Simulation summary

Formula; Space group; System; experiment; Method; K_0 [GPa]
Fe2As; P4/nmm; -; bulk modulus 168.6 GPa (high-pressure synchrotron X-ray diffraction); vdW-DF3-opt2; 156
BaV2O6·H2O; P2_12_12_1; -; -; MS2; 33
CaO; -; on the r2SCAN structure; bulk modulus 117 GPa; RPA; 117
hcp Cd; -; -; bulk modulus 47.7 GPa; HSE06; 49
MnB4; P2_1/c; -; bulk modulus 254 GPa (monoclinic, Peierls-distorted, synchrotron powder X-ray diffraction in diamond anvil cell); rev-vdW-DF2; 276
ZnWO4; P2/c; -; bulk modulus 153 GPa (ultrasonic velocities); r2SCAN; 161
ZrSiS; P4/nmm; -; bulk modulus 141 GPa (tetragonal PbFCl-type, high-pressure synchrotron XRD); rVV10; 122
beta-NiAl; -; -; bulk modulus 166 GPa; RPBE; 151